First-principles data

[r2SCAN] Zn3La4O9 (space group Pnma): theoretical band-gap energy = 2.27 eV
[HSE06] MgNb2O6 (space group P-421m): theoretical band-gap energy = 4.07 eV [lab value: MgNb2O6 (Pbcn): optical gap = 4.2 eV (single crystal, 15 K, optical absorption edge)]
[HSE06] BeZn3O4 (space group I-42m): theoretical band-gap energy = 3.37 eV
[r2SCAN] Sn8Be7VSb16 (space group P1): theoretical band-gap energy = 0.21 eV
[HSE06] V2SiO5 (space group P-1): theoretical band-gap energy = 2.98 eV
[GW (G0W0 from r2SCAN)] SrCaZn2As3 (space group C2/m), start: r²SCAN: theoretical band-gap energy = 1.02 eV
[HSE06] Nb2Ca3O8 (space group C2/m): theoretical band-gap energy = 5.68 eV
[HSE06] Pb3CaTe4 (space group R-3m): theoretical band-gap energy = 1.47 eV
[GW (G0W0 from r2SCAN)] Ga15La16SbO48 (space group R-3), start: r²SCAN: theoretical band-gap energy = 3.58 eV
[HSE06] GaCdCuSe3 (space group Cm): theoretical band-gap energy = 0.83 eV
[HSE06] SrRu2B2 (space group I4/mmm): theoretical band-gap energy = 0.00 eV
[HSE06] CdSiAsP (space group I2_12_12_1): theoretical band-gap energy = 1.83 eV
[r2SCAN] Al7Sc8CoF48 (space group R-3): theoretical band-gap energy = 1.13 eV
[DD-r2SCANH with spin-orbit coupling] Cu2CdSiSe3S (space group Cm): theoretical band-gap energy = 1.74 eV
[HSE06+D3] Ag2CdGeTe4 (space group I-4): theoretical band-gap energy = 0.96 eV
[r2SCANh] WZn8Te7O32 (space group C2): theoretical band-gap energy = 2.85 eV
[HSE06] yavapaiite-type BaHfP2O8: theoretical band-gap energy = 6.82 eV
[r2SCAN+rVV10] Bi3AsTe6 (space group P21/m): theoretical band-gap energy = 0.30 eV
[r2SCAN+rVV10] TiP2S6 (space group Fdd2): theoretical band-gap energy = 1.58 eV
[HSE06] beta-Ca2SiO4 (space group P21/c): theoretical band-gap energy = 6.65 eV
[HSEsol] SnBa7As16S32 (space group P1): theoretical band-gap energy = 2.48 eV
[HSE06] Ca3ZnGe2 (space group Pnma): theoretical band-gap energy = 0.00 eV
[r2SCAN] SnNiLa2O6 (space group P2_1/c): theoretical band-gap energy = 2.71 eV
[GW (G0W0 from r2SCAN)] CdSiN2 (space group Pna21), start: r²SCAN: theoretical band-gap energy = 3.09 eV